We ran DFT-PBEsol on CdZn4S4Se (R3m) (+0.75% biaxial strain in the (0001) plane) and found that its calculated bandgap energy is 1.4 eV.
We ran TPSS on ordered Hf0.5Ti0.5N (P-6m2) (in the unit cell of HfZrN2) and found that its calculated bandgap energy is 0.0 eV.
When ScInGa2O6 (P-3m1) is calculated with GW (G0W0@PBEsol), the calculated bandgap energy is 3.7 eV.
When BaBiO2Br (I4mm) is calculated with GLLB-SC, the calculated bandgap energy is 3.7 eV.
When HfZr2O6 (I4/mmm) (P = 6 GPa) is calculated with DFT-PBEsol, the calculated bandgap energy is 3.3 eV.
When InGaAlP3 (P3m1) (+1% biaxial strain in the (0001) plane) is calculated with HSE06@PBE, the calculated bandgap energy is 1.8 eV.
When a sheet of Si3C5 (-0.8% biaxial strain in its plane) is calculated with HSE06@PBE, the calculated bandgap energy is 1.5 eV.
When Cd4HgZnS6 (Cm) (P = 4 GPa) is calculated with DFT (LDA), the calculated bandgap energy is 0.7 eV.
When 2H-MoTe2 (P63/mmc) (+4.5% biaxial strain in the (0001) plane, other dimensions held) is calculated with HSE06@PBE, the calculated bandgap energy is 0.8 eV. In experiments on unstrained MoTe2 (2H, P63/mmc), the band gap is 0.88 eV (300 K, infrared measurement at ambient conditions).
We ran HSE06@PBE on Cs2Ge2Cl3Br3 (P-4m2) and found that its calculated bandgap energy is 1.0 eV.
We ran PBE0 on AlB3P4 (P-43m) and found that its calculated bandgap energy is 2.3 eV.
When VHf2TaO8 (Cmm2) is calculated with LAK, the calculated bandgap energy is 0.9 eV.